Calculated properties

According to PET-OMat-S (machine-learned potential), Co$_{2}$RhIrMo$_{4}$ (space group P4/mmm, no. 123) has a bulk modulus B$_{0}$ of 255 GPa.
According to r²SCAN+D3(BJ), SnHf$_{2}$Te$_{6}$ (space group C2/m, no. 12) has a bulk modulus B$_{0}$ of 25 GPa.
According to HSE06, ordered BaMg$_{0.75}$Cd$_{0.25}$ (space group P4/mmm, no. 123) has a bulk modulus B$_{0}$ of 17 GPa.
According to HSE06, OsTa$_{4}$ (space group I4/m, no. 87) has a bulk modulus B$_{0}$ of 246 GPa.
According to PET-OMat-S (machine-learned potential), MoCu3Se4 (space group P-43m) has a bulk modulus B$_{0}$ of 32 GPa.
At the PBEsol level, ZrYSbO$_{6}$ (space group P312, no. 149) shows a bulk modulus B$_{0}$ of 150 GPa.
According to PET-OMAD-S (machine-learned potential), Au2BiSe (space group R-3m) has a bulk modulus B$_{0}$ of 90 GPa.
At the PET-OMat-S (machine-learned potential) level, Pt$_{4}$Ti$_{3}$ (space group I4/mmm, no. 139) shows a bulk modulus B$_{0}$ of 173 GPa.
At the PBEsol level, WZ indium phosphide shows a bulk modulus B$_{0}$ of 67 GPa. Experimentally, InP (F-43m) has a bulk modulus of 71 GPa (from measured elastic constants).
According to r2SCAN, HgPb$_{3}$SSe$_{3}$ (space group Cm, no. 8) has a bulk modulus B$_{0}$ of 28 GPa.
According to PBEsol, SnTi$_{2}$Ca$_{2}$O$_{8}$ (space group C2/m, no. 12) has a bulk modulus B$_{0}$ of 129 GPa.
At the rVV10 level, InBi4Se7 (space group P-3m1) shows a bulk modulus B$_{0}$ of 38 GPa.